Computed values

| formula | symmetry | system | theory | volume [Å³/atom] | measured |
|---|---|---|---|---|---|
| cubic calcium titanium oxide | - | under 3 GPa | PBE | 11.6 | CaTiO3 (Pnma) at ambient pressure: volume = 11.18 Å³/atom (298 K, diffraction) |
| trigonal Cd$_3$Zn$_3$S$_5$Se | P3m1 | - | LDA | 22.0 | - |
| orthorhombic CoPt$_2$NiAl$_4$ | Amm2 | +1.5% (001) biaxial strain | PBEsol | 13.2 | - |
| Hf2ZrMoO8 | Amm2 | - | PBE | 11.0 | - |